Calculated properties

Formula & Space group & expt. & Functional & ΔH$_{f}$ [eV per atom] \\
\hline
Ni$_{6}$Pd$_{5}$Ge$_{6}$ & Amm2, no. 38 & - & r2SCAN meta-GGA & -0.34 \\
beta-GaSe & - & GaSe (P-6m2): formation enthalpy = -159 kJ/mol (298 K) & r2SCAN+rVV10 & -0.68 \\
Li8PbHg4Sn3Te16 & Pm & - & r2SCAN+rVV10 & -0.53 \\
AgAuO$_{2}$ & P2$_{1}$/c, no. 14 & - & r2SCAN meta-GGA & -0.22 \\